With r2SCAN meta-GGA, we obtain for Mo3AsP2 in R32 a mass per unit volume of 7.831 g/cc, a ⟨d_NN⟩ of 2.471 angstrom, a length of lattice vector a of 5.676 angstrom, a cell parameter along the c axis of 9.683 angstrom, an avg. distance from P to its 6 NNs of 2.478 angstrom and an avg. distance from As to its 6 NNs of 2.507 angstrom.

With GGA-PBEsol, we obtain for KSnBr3 in R3c, no. 161 a mass per unit volume of 3.663 g/cc, a ⟨d_NN⟩ of 2.970 angstrom, a length of lattice vector a of 7.922 angstrom, a cell parameter along the c axis of 19.89 angstrom and an avg. distance from K to its 6 NNs of 3.326 angstrom.

Calculations on CaYPd4Ga2 in P-6m2, no. 187 with r2SCAN meta-GGA yield a mass per unit volume of 7.607 g/cc, a ⟨d_NN⟩ of 2.695 angstrom, a length of lattice vector a of 4.355 angstrom, a cell parameter along the c axis of 9.224 angstrom and a mean Ga-site bond distance (CN = 6) of 2.605 angstrom.

Calculations on Au5Pt in P4/mmm with r2SCAN meta-GGA yield a mass per unit volume of 19.08 g/cc, a ⟨d_NN⟩ of 2.867 angstrom, a length of lattice vector a of 2.899 angstrom, a cell parameter along the c axis of 12.22 angstrom and a mean Au-site bond distance (CN = 12) of 2.900 angstrom.

With r2SCAN meta-GGA, we obtain for LiMgSeI in R3m, no. 160 a mass per unit volume of 3.426 g/cc, a ⟨d_NN⟩ of 2.576 angstrom, a length of lattice vector a of 4.284 angstrom, a cell parameter along the c axis of 21.70 angstrom and a mean Mg-site bond distance (CN = 3) of 2.565 angstrom.

With r2SCAN meta-GGA, we obtain for RbZnInBr6 in P312, no. 149 a mass per unit volume of 3.914 g/cc, a ⟨d_NN⟩ of 2.727 angstrom, a length of lattice vector a of 6.855 angstrom, a cell parameter along the c axis of 7.769 angstrom and a mean Zn-site bond distance (CN = 6) of 2.628 angstrom.

Calculations on fergusonite LuNbO4 with HSE06 hybrid DFT yield a mass per unit volume of 7.729 g/cc, a ⟨d_NN⟩ of 1.937 angstrom, a length of lattice vector a of 6.985 angstrom, a b-axis length of 10.86 angstrom, a cell parameter along the c axis of 5.040 angstrom and an angle β between the conventional lattice vectors a and c of 131.8 deg. In experiments on it, a = 6.981, b = 10.827, c = 5.041 Å (single crystal, single-crystal X-ray diffraction, on the paper's own axes).

Calculations on CuGaSe2 in I-42m, no. 121 with r2SCAN meta-GGA yield a mass per unit volume of 5.049 g/cc, a ⟨d_NN⟩ of 2.301 angstrom, a length of lattice vector a of 5.542 angstrom, a cell parameter along the c axis of 12.47 angstrom and an avg. distance from Ga to its 4 NNs of 2.470 angstrom. As measured, CuGaSe2 (chalcopyrite, I-42d) has a density of 5.56 g/cm³.

With r2SCAN meta-GGA, we obtain for Na3InI2Cl4 in P-1, no. 2 a mass per unit volume of 3.261 g/cc, a ⟨d_NN⟩ of 2.695 angstrom, a length of lattice vector a of 7.153 angstrom, a b-axis length of 7.278 angstrom, a cell parameter along the c axis of 7.339 angstrom and an avg. distance from Cl to its 4 NNs of 2.800 angstrom.

Calculations on ScNaSe2 in R3m with HSE06 hybrid DFT yield a mass per unit volume of 3.667 g/cc, a ⟨d_NN⟩ of 2.729 angstrom, a length of lattice vector a of 3.938 angstrom, a cell parameter along the c axis of 22.85 angstrom and a mean Na-site bond distance (CN = 4) of 2.881 angstrom.

Calculations on In4As3P in Pm-3m, no. 221 with r2SCAN meta-GGA yield a mass per unit volume of 6.621 g/cc, a ⟨d_NN⟩ of 2.820 angstrom, a length of lattice vector a of 5.639 angstrom, an avg. distance from P to its 6 NNs of 2.820 angstrom and an avg. distance from As to its 6 NNs of 2.820 angstrom.

Calculations on Hf6C2O in P-31m, no. 162 with r2SCAN meta-GGA yield a mass per unit volume of 12.95 g/cc, a ⟨d_NN⟩ of 2.266 angstrom, a length of lattice vector a of 5.633 angstrom, a cell parameter along the c axis of 5.183 angstrom and an avg. distance from C to its 6 NNs of 2.261 angstrom.

Calculations on Ga2Al2S2Te3Se in P1, no. 1 with r2SCAN meta-GGA yield a mass per unit volume of 4.242 g/cc, a ⟨d_NN⟩ of 2.364 angstrom, a length of lattice vector a of 6.913 angstrom, a b-axis length of 6.962 angstrom, a cell parameter along the c axis of 7.038 angstrom and an avg. distance from Se to its 3 NNs of 2.470 angstrom.

With r2SCAN meta-GGA, we obtain for BaMgSn2Te4 in P2/m, no. 10 a mass per unit volume of 5.516 g/cc, a ⟨d_NN⟩ of 3.177 angstrom, a length of lattice vector a of 7.920 angstrom, a b-axis length of 4.579 angstrom, a cell parameter along the c axis of 7.990 angstrom and an angle β between the conventional lattice vectors a and c of 109.1 deg.

With HSE06 hybrid DFT, we obtain for Ba4CaTe5 in I4/mmm, no. 139 a mass per unit volume of 4.890 g/cc, a ⟨d_NN⟩ of 3.377 angstrom, a length of lattice vector a of 4.914 angstrom, a cell parameter along the c axis of 34.52 angstrom and a mean Ba-site bond distance (CN = 6) of 3.484 angstrom.

Calculations on LuY4 in I4/m with r2SCAN meta-GGA yield a mass per unit volume of 5.448 g/cc, a ⟨d_NN⟩ of 3.554 angstrom, a length of lattice vector a of 8.001 angstrom, a cell parameter along the c axis of 5.052 angstrom and a mean Lu-site bond distance (CN = 12) of 3.572 angstrom.

Calculations on Hg4SSeTe2 in P3m1, no. 156 with r2SCAN meta-GGA yield a mass per unit volume of 7.683 g/cc, a ⟨d_NN⟩ of 2.694 angstrom, a length of lattice vector a of 4.469 angstrom, a cell parameter along the c axis of 14.60 angstrom and a mean Hg-site bond distance (CN = 4) of 2.741 angstrom.

With HSE06 hybrid DFT, we obtain for Ga3P2Sb in P-4m2, no. 115 a mass per unit volume of 4.727 g/cc, a ⟨d_NN⟩ of 2.449 angstrom, a length of lattice vector a of 4.025 angstrom, a cell parameter along the c axis of 17.04 angstrom and a mean Ga-site bond distance (CN = 4) of 2.466 angstrom.

With r2SCAN meta-GGA, we obtain for PdGa7 in Fm-3m, no. 225 a mass per unit volume of 7.441 g/cc, a ⟨d_NN⟩ of 2.862 angstrom, a length of lattice vector a of 8.096 angstrom and a mean Ga-site bond distance (CN = 12) of 2.862 angstrom.

With GGA-PBEsol, we obtain for PtCuSb2 in P-3m1, no. 164 a mass per unit volume of 10.51 g/cc, a ⟨d_NN⟩ of 2.668 angstrom, a length of lattice vector a of 4.195 angstrom, a cell parameter along the c axis of 5.207 angstrom and a mean Pt-site bond distance (CN = 8) of 2.700 angstrom.

With r2SCAN meta-GGA, we obtain for TiCuAg in P63/mmc, no. 194 a mass per unit volume of 8.152 g/cc, a ⟨d_NN⟩ of 2.581 angstrom, a length of lattice vector a of 4.447 angstrom, a cell parameter along the c axis of 5.217 angstrom, an avg. distance from Cu to its 11 NNs of 2.745 angstrom and an avg. distance from Ag to its 11 NNs of 2.745 angstrom.

Calculations on TaNbAsBi in Pmm2, no. 25 with r2SCAN meta-GGA yield a mass per unit volume of 11.45 g/cc, a ⟨d_NN⟩ of 2.705 angstrom, a length of lattice vector a of 3.602 angstrom, a b-axis length of 3.613 angstrom, a cell parameter along the c axis of 12.43 angstrom and a mean Bi-site bond distance (CN = 6) of 2.838 angstrom.

With r2SCAN meta-GGA, we obtain for TiPtZn in P4/nmm, no. 129 a mass per unit volume of 10.90 g/cc, a ⟨d_NN⟩ of 2.612 angstrom, a length of lattice vector a of 3.358 angstrom, a cell parameter along the c axis of 8.332 angstrom and a mean Zn-site bond distance (CN = 14) of 2.942 angstrom.

With r2SCAN meta-GGA, we obtain for CaHfV2O8 in I-4m2, no. 119 a mass per unit volume of 4.982 g/cc, a ⟨d_NN⟩ of 1.794 angstrom, a length of lattice vector a of 6.985 angstrom, a cell parameter along the c axis of 6.128 angstrom and a mean Hf-site bond distance (CN = 8) of 2.223 angstrom.